Simulation summary

1. W3Ti2Ta3 [Immm, #71], -0.8% uniaxial strain parallel to [001]: EAM (force field) mean atomic volume 17.0 Å3/atom
2. AlInO3 [R3c, #161]: GGA-PBEsol bulk elastic modulus 181 GPa
3. Al4Ga2N3P3 [Cm, #8]: PET-OMAD-S (machine-learned potential) lowest ω_opt(Γ) (< 0 if imaginary) 84.88 cm⁻¹
4. VAu2 [Cmcm], +3.6% biaxial strain in the (010) plane: optB86b-vdW calculated band-gap energy 0.00 eV
5. MgTi2N [C2/m], on the lattice of MgZr2N: WC D(E) averaged from about 0.2 eV below to about 0.2 eV above E_F 0.840 states/eV per atom, average v_F 2.474 10⁵ m/s
6. SnAl2GaRhSc3Ge [Imm2, #44]: HSE D(E) averaged from about 0.4 eV below to about 0.4 eV above E_F 0.260 states/eV per atom
7. Hf2In4GeO12 [P1, #1]: r²SCAN electron band mass 0.30 m0
8. BiUTe [P4/nmm, #129], (001)-plane biaxial strain: +2%: GGA-PBEsol net magnetic moment μ 0.89 μB/atom [experiment: unstrained BiUTe (P4/nmm): saturation moment per atom = 0.7333 μB (single crystal, along c, 2 K, VSM magnetisation against field)]
9. YNi4Cd [F-43m]: LAK D(E) averaged from about 0.2 eV below to about 0.2 eV above E_F 0.624 states/eV per atom
10. AlIn2N3 [P3m1, #156], +1.5% axial strain along [0001] at fixed cross-section: r²SCAN mean nearest-neighbour distance 2.028 Å, shortest center-to-vertex distance in the N coordination polyhedron 1.875 Å, first-shell N bond distance (max.) 2.211 Å
11. chalcopyrite copper gallium sulfide [I-42d, #122]: HSE mean atomic volume 18.9 Å3/atom [experiment: volume = 18.75 Å³/atom (diffraction)]
12. ordered GaP0.5As0.5 [Cm, #8]: HISS calculated band-gap energy 2.35 eV [experiment: GaP0.5As0.5 (alloy, F-43m): band gap = 2.05 eV]
13. B1 aluminum nitride, -3% uniaxial strain parallel to [110]: rSCAN reciprocal of the direction-averaged inverse hole effective mass 0.577 m0, strain energy per atom 14.76 meV atom⁻¹, uniaxial stress σ (positive in tension) -19.64 GPa
14. Nb5Cu2 [I4/mmm]: PET-OMat-S (machine-learned potential) mean atomic volume 16.7 Å3/atom
15. Co16MoFe [C2/m, #12]: MACE-MPA-0 (machine-learned potential) mean atomic volume 11.2 Å3/atom
16. Pb2MgSbBi [Cmc2_1, #36]: r²SCAN Debye temperature derived from elastic moduli 144.3 K
17. MoSnSSe3 [Pm, #6]: BEEF-vdW calculated band-gap energy 0.00 eV
18. BaCu6As2 [P4/mmm]: r²SCAN mean atomic volume 17.0 Å3/atom
19. Al4Pd5Sc [P4/mmm, #123]: vdW-DF3-opt2 D(E) averaged from about 0.2 eV below to about 0.2 eV above E_F 0.428 states/eV per atom
20. BiMnLi [P4/nmm, #129]: TASK maximum spin magnetic moment on a single atom 4.381 μB
21. cerium monosilicide (CeSi) [Pnma, #62], +0.8% uniaxial strain parallel to [010]: GGA-PBEsol net magnetic moment μ 0.27 μB/atom [experiment: unstrained CeSi (orthorhombic FeB-type, Pnma): saturation moment per atom = 0.875 μB (single crystal)]
22. Ni2PtFeMn2 [P3m1, #156]: GGA-PBEsol mean atomic volume 12.2 Å3/atom
23. W2Co3Ag3 [Amm2], +0.75% shear strain between [100] and [001]: r²SCAN mean nearest-neighbour distance 2.463 Å, shortest center-to-vertex distance in the Ag coordination polyhedron 2.614 Å, first-shell Ag bond distance (max.) 2.967 Å
24. CdCsAs3O6 [R3, #146]: GGA-PBEsol (remark: without LO-TO splitting) highest phonon wavenumber at q = 0 (without LO–TO splitting) 811 cm⁻¹
25. Sn2TaS4Se2 [C2/m, #12]: rVV10 D(E) averaged from about 0.2 eV below to about 0.2 eV above E_F 0.273 states/eV per atom
26. Ge2PN3 [P2_1, #4]: GGA-PBEsol mean atomic volume 12.0 Å3/atom
27. titanium (Ti) [Pm-3n, #223]: r²SCAN (remark: doubtful) mean atomic volume 17.8 Å3/atom [experiment: Ti (P63/mmc): volume = 17.66 Å³/atom (diffraction)]
28. NbTiN2 [P4/mmm, #123], (001)-plane biaxial strain: -0.8%: r²SCAN (remark: doubtful) strain energy per atom 2.966 meV atom⁻¹
29. Ba3La6CoRu2 [P-31m]: HSE mean atomic volume 38.8 Å3/atom
30. ordered SnS0.5Se1.5 [Cm, #8]: rVV10 heat of formation -0.24 eV/atom
31. LaPd2 [Fd-3m], on the lattice of YbPd2: HSE D(E) averaged from about 0.2 eV below to about 0.2 eV above E_F 0.318 states/eV per atom
32. CrRh3 [Pm-3m], +2% biaxial strain in the (001) plane, other dimensions held: GGA-PBEsol atomic orbital magnetic moment (most magnetic element) -0.001 μB, strain energy per atom 19.08 meV atom⁻¹, average in-plane stress (σ_xx + σ_yy)/2 (tensile > 0) 11.22 GPa